Calculated properties

Within rev-vdW-DF2, SnCuS2 [P4mm, no. 99] is found to have a DOS within ~0.2 eV of EF of 0.359 states/eV per atom and a mean carrier speed at the Fermi energy of 5.907 10⁵ m/s.

delafossite PdCoO2 [R-3m, no. 166] was studied in PET-OMat-S (machine-learned potential), where its average volume per atom equals 10.5 Å^3/atom.

In the lab, CrSb (P63/mmc) shows a volume of 19.88 Å³/atom (diffraction). CrSb [Cmcm] was studied in PET-OMat-S (machine-learned potential), where its average volume per atom equals 20.5 Å^3/atom.

Within GGA-PBEsol, Mg2CdWTe6 [Imm2] (remark: doubtful) is found to have a DOS within ~0.2 eV of EF of 0.207 states/eV per atom.

Within PET-OMAD-S (machine-learned potential), MgSiAs2 (magnesium silicon arsenide) [P3m1, no. 156] is found to have a frequency of the lowest Γ-point optical mode (negative values denote imaginary frequencies) of 62.42 1/cm.

Sn2Ge5Si5 [P3m1] (+1% uniaxial strain along [11-20]) was studied in GGA-PBE, where its E_strain equals 0.841 meV atom⁻¹ and its uniaxial normal stress (compression negative) equals 1.101 GPa.

CrMoN2 [Pmm2, no. 25] (biaxially strained by -0.5% in the (001) plane) was studied in GGA-PBEsol, where its DOS within ~0.2 eV of EF equals 0.601 states/eV per atom, its mean carrier speed at the Fermi energy equals 3.635 10⁵ m/s, its E_strain equals 1.297 meV atom⁻¹ and its ⟨σ∥⟩ (tension positive) equals -4.255 GPa.

C5Si [P3m1, no. 156] was studied in GGA-PBEsol, where its frequency of the lowest Γ-point optical mode (negative values denote imaginary frequencies) equals 279.2 1/cm, its ⟨ε∞⟩ equals 6.948, its zero-frequency electronic refractive index (directional average) equals 2.636 and its signed birefringence (nε − nω) equals -0.022.

Within MACE-MPA-0 (machine-learned potential), CoCuAl5 [Cm] is found to have an average volume per atom of 14.3 Å^3/atom.

Pb3ZrTi2O9 [Pmm2, no. 25] (biaxially strained by +1% in the (001) plane) was studied in GGA-PBEsol (remark: doubtful), where its electron effective mass equals 1.07 m0.

Within GGA-PBE, Co2Cu [P-3m1, no. 164] is found to have a DOS within ~0.4 eV of EF of 0.863 states/eV per atom, a degree of spin polarisation around EF of -58.43 % and a max. atomic spin moment ms of 1.673 μ_B.

Sr2ZnWO6 [Fm-3m] (at 8 GPa) was studied in r2SCAN+rVV10, where its calculated smallest direct gap equals 3.396 eV.